Calculations on CdSe [P3221, no. 154] with GW (G0W0 from PBE) yield a calculated smallest valence-to-conduction band gap at the same k-point of 1.134 eV. Experiment gives CdSe (hexagonal, P63mc) a band gap of 1.74 eV.

With PBE, we obtain for N8Sn3Ti3 [P-6, no. 174] a calculated smallest valence-to-conduction band gap at the same k-point of 1.476 eV.

Calculations on Na3OBr [Pm-3m] with PBE yield a calculated smallest valence-to-conduction band gap at the same k-point of 1.883 eV.

Calculations on portlandite (CaH2O2) (-0.75% equibiaxial strain in (0001)) with PBE0 yield a calculated smallest valence-to-conduction band gap at the same k-point of 6.824 eV.

With HSE06, we obtain for ordered Mg0.625Cd0.375S [P222, no. 16] a calculated smallest valence-to-conduction band gap at the same k-point of 3.527 eV.

Calculations on Hf2S4Se2Zr [P3m1, no. 156] (-1% equibiaxial strain in (0001)) with PBE0 yield a calculated smallest valence-to-conduction band gap at the same k-point of 2.683 eV.

Calculations on a freestanding sheet of GeS2Se2Sn (uniaxially strained by -2% along a shortest lattice vector) with HSE06@PBE yield a calculated smallest valence-to-conduction band gap at the same k-point of 1.016 eV.

Calculations on CdHgSeTe [R3m, no. 160] with HSEsol yield a calculated smallest valence-to-conduction band gap at the same k-point of 0.159 eV.

With GLLB-SC, we obtain for GeO6Si2 [C222, no. 21] (under uniaxial strain of -1.5% in the [001] direction) a calculated smallest valence-to-conduction band gap at the same k-point of 8.379 eV.

With r2SCAN, we obtain for AlBN2 [P-4m2, no. 115] a calculated smallest valence-to-conduction band gap at the same k-point of 3.607 eV.

Calculations on MoSeTe [R3m, no. 160] with GW (G0W0 from PBE) yield a calculated smallest valence-to-conduction band gap at the same k-point of 1.608 eV.

Calculations on AlGaO6Sc2 [Cm, no. 8] (under an applied pressure of 7.5 GPa) with PBE0 yield a calculated smallest valence-to-conduction band gap at the same k-point of 6.534 eV.

Calculations on AlGaInP3 [P3m1, no. 156] (-2% equibiaxial strain in (0001)) with GW (G0W0 from PBE) yield a calculated smallest valence-to-conduction band gap at the same k-point of 2.076 eV.

Calculations on GeN8Si3Zn4 [P-4, no. 81] (+1.6% equibiaxial strain in (110)) with r2SCAN yield a calculated smallest valence-to-conduction band gap at the same k-point of 3.300 eV.

Calculations on ScGa2BN4 [P3m1] with PBE yield a calculated smallest valence-to-conduction band gap at the same k-point of 2.608 eV.

Calculations on Se2Si [Ibam, no. 72] (under an applied pressure of 8 GPa) with HSE06@PBE yield a calculated smallest valence-to-conduction band gap at the same k-point of 2.061 eV.

Calculations on monoclinic AlNbO4 (strained +5.4% in shear between [001] and [010]) with r2SCAN+rVV10 yield a calculated smallest valence-to-conduction band gap at the same k-point of 4.335 eV.

Calculations on TiGe2O6 [C2] (+3% uniaxial strain along [001]) with HSE03 yield a calculated smallest valence-to-conduction band gap at the same k-point of 5.727 eV.

With GW (G0W0 from PBEsol), we obtain for ordered AlSe0.25S0.75 [Pm, no. 6] a calculated smallest valence-to-conduction band gap at the same k-point of 2.852 eV.

Calculations on MgZnAl4O8 [Cm] (-1.5% biaxial strain in the (001) plane) with PBE+D3 yield a calculated smallest valence-to-conduction band gap at the same k-point of 3.517 eV.

With B3LYP, we obtain for Bi6Se5Te [P3m1, no. 156] a calculated smallest valence-to-conduction band gap at the same k-point of 0.475 eV.

Calculations on InN2Y [P4/nmm, no. 129] with r2SCAN yield a calculated smallest valence-to-conduction band gap at the same k-point of 1.212 eV.

With PBE, we obtain for Cs2S3 [Cmc21] a calculated smallest valence-to-conduction band gap at the same k-point of 1.413 eV.

Calculations on ordered ZrS1.25Se0.75 [P3m1, no. 156] with HSE06 yield a calculated smallest valence-to-conduction band gap at the same k-point of 1.426 eV.

Calculations on CsGaO2 [Fd-3m, no. 227] with HSE06@PBE yield a calculated smallest valence-to-conduction band gap at the same k-point of 4.742 eV.

With PBE0@PBE, we obtain for Cd2MgSeTe2 [P3m1, no. 156] (-1% equibiaxial strain in (0001)) a calculated smallest valence-to-conduction band gap at the same k-point of 1.849 eV.

Calculations on LaYS3 [P3m1] with HSE06@PBE yield a calculated smallest valence-to-conduction band gap at the same k-point of 3.151 eV. Measurements on LaYS3 (P21/m) find a band gap of 2.0 eV (at an unstated temperature).

With r2SCAN0, we obtain for BaO3Sn [Pm-3m, no. 221] (under an applied pressure of 8 GPa) a calculated smallest valence-to-conduction band gap at the same k-point of 4.871 eV. Experimentally, BaO3Sn (cubic perovskite, Pm-3m) at ambient pressure has a smallest direct gap of 3.5 eV (approximate).

With PBE, we obtain for a freestanding sheet of Ba3O4Sn (lattice parameters set to Sr3SnO4 values) a calculated smallest valence-to-conduction band gap at the same k-point of 1.109 eV.

With PBEsol0, we obtain for Y2TaPO8 [Cm] a calculated smallest valence-to-conduction band gap at the same k-point of 5.625 eV.

With HSE06, we obtain for O6Si2Ti [C2, no. 5] (lattice parameters set to SnSi2O6 values) a calculated smallest valence-to-conduction band gap at the same k-point of 6.240 eV.

With GW (G0W0 from PBEsol), we obtain for hexagonal La2O3 (under uniaxial strain of +2% in the [0001] direction, other dimensions fixed) a calculated smallest valence-to-conduction band gap at the same k-point of 5.616 eV. In the lab, La2O3 (C-form, Ia-3) shows an optical gap of 5.6 eV (film, onset of strong absorption, UV absorption edge).